DFT results

compound & space group & system & method & calculated bandgap [eV] & experimental value \\
\hline
MgZn3O4 & Pmm2 & -1% biaxial strain in the (001) plane & LDA & 1.17 & MgZn3O4 (alloy, P63mc): band gap = 3.83 eV (film, optical absorption) \\